First-principles data

ZrWS4 (Cm) | vdW-DF3-opt1 | formation energy -1.2 eV/atom
ZrZnGa₂ (P4/mmm, no. 123) | vdW-DF2 | theoretical energy gap 0.0 eV
Co₂TiSi₂ (I4/mmm, no. 139) | DFT-PBEsol (remark: without LO-TO splitting) | ω_max(Γ) 563 1/cm
hexagonal boron nitride, at a pressure of 8 GPa | r²SCAN+rVV10 | lowest zone-center optical phonon frequency (negative if imaginary) 92.52 1/cm | lattice thermal conductivity (κxx + κyy + κzz)/3 at 300 K 387.2 W/m·K | lattice thermal conductivity perpendicular to the c axis at 300 K 561.2 W/m·K | c-axis κ_lat at 300 K 39.23 W/m·K | mean κ_lat of the monoisotopic crystal at T = 300 K 460.6 W/m·K; vs expt.: BN (P63/mmc) at ambient pressure: thermal conductivity = 420 W/(m K) (in the basal plane, 295 K, time-domain thermoreflectance); BN (hexagonal, P63/mmc) at ambient pressure: thermal conductivity = 3 W/(m K) (along c, approximate value); BN (α (hexagonal), P63/mmc) at ambient pressure: thermal conductivity = 20 W/(m K) (ceramic)
K2NiF4-type Ba₂ZrO₄, uniaxially strained by +2% along [100], zero transverse strain | LMBJ | theoretical minimum vertical band gap 4.207 eV
NiAl₂ (I4/mcm, no. 140) | DFT-PBEsol | cell volume per atom 14 A^3/atom
Fe3PdP (Pm-3m) | HSE12 | theoretical energy gap 0.0 eV
Nb2V3Ni (R-3m) | PET-OMat-S (machine-learned potential) | modulus of rigidity (Hill average) 53.48 GPa | E_VRH 145.1 GPa | elastic stiffness c11 227.8 GPa | elastic stiffness c12 126.1 GPa | elastic stiffness c13 138.8 GPa | elastic stiffness c33 264.1 GPa
Y3PdAg2 (P-3m1) | DFT-PBEsol | electron-phonon resistivity at 300 K 21 μΩ cm
ordered Sn₀.₅Si₀.₅ (F4̄3m, no. 216) | optB86b-vdW | cell volume per atom 28 A^3/atom
CaPtSn₂Si (I4mm, no. 107) | HISS | cell volume per atom 22 A^3/atom
Pb₂AlTaO₆ (Pmm2, no. 25) | DFT-r2SCAN | formation energy -2.5 eV/atom
ordered Cd₀.₂Hg₀.₄Zn₀.₄Se (R3m, no. 160), +2.4% (0001) biaxial strain | PET-OMAD-S (machine-learned potential) (remark: without LO-TO splitting) | ω_max(Γ) 218 1/cm
zinc-blende magnesium telluride | SG4 | cell volume per atom 33 A^3/atom; vs expt.: MgTe (P63mc): volume = 33.00 Å³/atom (diffraction)
Ag₂MnPbSe₄ (I4̄2m, no. 121) | PET-OMat-S (machine-learned potential) | elastic stiffness c44 9.37 GPa | Poisson's ratio (Voigt–Reuss–Hill average) 0.443 | longitudinal sound speed in the polycrystalline material 2.941 km/s | polycrystalline transverse sound velocity 0.939 km/s | ΘD (elastic) 104.7 K
Rb₂AsCl₅ (I4mm, no. 107) | DFT-PBEsol (remark: without LO-TO splitting) | ω_max(Γ) 375 1/cm
In₃Te₄ (R3̄m, no. 166) | DFT (LDA) | DOS within ~0.2 eV of EF 0.245 states/eV per atom
MgHfZrPd (P4mm) | WC | DOS within ~0.4 eV of EF 0.608 states/eV per atom
KYPo₂ (P6₃/mmc, no. 194) | SG4 | theoretical minimum vertical band gap 1.552 eV
Ba₂IrO₄ (I4/mmm, no. 139) | DFT-HSE06 (remark: without LO-TO splitting) | ω_max(Γ) 585 1/cm
PtPd₃ (I4/mmm, no. 139) | DFT (LDA) | cell volume per atom 14 A^3/atom
NbW₃ (Immm, no. 71) | DFT-PBEsol (remark: without LO-TO splitting) | ω_max(Γ) 263 1/cm
HfSSe (P3m1) | HSE06+D3(BJ) | theoretical minimum vertical band gap 1.577 eV
RbScTe2 (P-3m1) | DFT (LDA) | ΘD (elastic) 208.7 K